Crystal	Space group	Case	Functional	Calculated band gap [eV]	observed
Ti2CSi	Pmn21	(100) surface, 8.9 Å film	PBEsol	0.00	-
rutile-type SiO₂ (110) surface	-	8.9 Å slab	r2SCAN	4.45	bulk SiO2 (P42/mnm): optical gap 8.75 eV (single crystal, 290 K, optical absorption threshold)
ZnCl2	Pna21	-	PBEsol	4.02	-
L12 AuPd₃	Pm-3m, No. 221	-	PBE	0.00	-
MnBi₂Te₄	R-3m, No. 166	atomically thin sheet, thickness 1 layer	LDA (VWN)	0.42	MnBi2Te4 (R-3m): band gap 0.06 eV (film, 2 layers, 7 eV laser ARPES)
Pd	-	(10-10) surface slab, ~14 Å thick	PW91	0.00	-
Cd₂AsCl (11-20) surface	P3m1, No. 156	6.6 Å slab	HSE06	1.74	-
ZnBi₂O₆ (001) surface	P4₂/mnm, No. 136	19.9 Å slab	WC	0.00	ZnBi2O6 (P42/mnm): band gap 1.8 eV (approximate, n-type conducting)